Simulation summary

Q: What does DFT-PBE give for Ge3Si5 (space group #156) (-1% biaxial strain parallel to (0001))?
A: The average volume per atom is 21.3 A^3/atom.

Q: What does PET-MAD-S 1.6+D3(BJ) (machine-learned potential) give for AlGa3TlN5 (space group #160)?
A: The average volume per atom is 12.1 A^3/atom.

Task: estimate the PET-OMat-S+D3(BJ) (machine-learned potential) result for Mo3WS6Se2 (space group #187) (+2.25% axial strain in the [11-20] direction).
Answer: average volume per atom 18.3 A^3/atom

Q: What does DFT-PBEsol give for Co7Ti4Ge6 (space group #229)?
A: The average volume per atom is 12.7 A^3/atom.

Task: estimate the SevenNet-l3i5 (machine-learned potential) result for NbTaLi2O6 (space group #123).
Answer: average volume per atom 12.5 A^3/atom

Q: What does WC give for Cd2SeTe (space group #156)?
A: The average volume per atom is 31.3 A^3/atom.

Q: What does DFT-PBEsol give for NiPdPtFe9 (space group #38) (-4.5% biaxial strain parallel to (100))?
A: The average volume per atom is 11.6 A^3/atom.

Task: estimate the vdW-DF-C09 result for NbWC (space group P3m1).
Answer: average volume per atom 13.1 A^3/atom

Task: estimate the DFT-PBEsol result for NbMnB4 (space group Pmmm).
Answer: average volume per atom 8.4 A^3/atom

Task: estimate the PET-MAD-S 1.6 (machine-learned potential) result for orthorhombic TiBaO3.
Answer: average volume per atom 13.0 A^3/atom
In experiments on it, the volume is 12.87 Å³/atom (diffraction).

Task: estimate the DFT-PBEsol result for Ga2ZnSe4 (space group #40) (-1% biaxial strain parallel to (001)).
Answer: average volume per atom 23.3 A^3/atom

Q: What does PBE+U give for Ir2GdSi (space group #62)?
A: The average volume per atom is 17.2 A^3/atom.

Task: estimate the DFT-PBE result for Hf2CaBaO6 (space group #123).
Answer: average volume per atom 14.3 A^3/atom

Q: What does DFT (r2SCAN) give for PdPtSi2 (space group #31) (+3% axial strain in the [010] direction)?
A: The average volume per atom is 15.1 A^3/atom.

Q: What does DFT-PBEsol give for ferroelectric orthorhombic HfO2 (-0.75% biaxial strain parallel to (001))?
A: The average volume per atom is 10.9 A^3/atom.
As measured, unstrained HfO2 (P21/c) has a volume of 11.53 Å³/atom (diffraction).

Q: What does DFT-PBE give for GeIn2S2Te2 (space group Imm2)?
A: The average volume per atom is 29.8 A^3/atom.